Calculated properties

H/Si2Ge1Si2/CH3 under 3% compressive strain at a hole density of 1.65×10¹³ cm⁻² | DFT (r2SCAN) | Stark shift ΔEg -39 meV
K2Na3La3O7 [R3m] | DFT (r2SCAN) | mean atomic volume 17.2 Å³ per atom
HfNF [P21/c] | DFT (r2SCAN) | ΔHf -2.85 eV atom⁻¹
SrAl3 [Cmcm], interstitial H | DFT (r2SCAN) | binding energy Eb of one inserted H atom 0.37 eV | change in cell volume induced by one extra hydrogen atom -0.4 Å^3 | ΔM_tot of the cell on adding one H atom 0.00 μB
Cs3ScICl5 [C2/c] | r2SCAN+rVV10 | mean atomic volume 35.0 Å³ per atom
zircon-type hafnium orthosilicate | DFT (r2SCAN) | ΔHf -3.45 eV atom⁻¹ [measured: formation enthalpy -2050 kJ/mol (powder, 298 K, drop solution calorimetry)]
Zr5Ir3Si (11-22) [P63/mcm] | DFT (r2SCAN) | work function Φ 3.89 eV
LaLuMg2 [Fm-3m] | DFT (r2SCAN) | net spin moment 0.00 Bohr magnetons per atom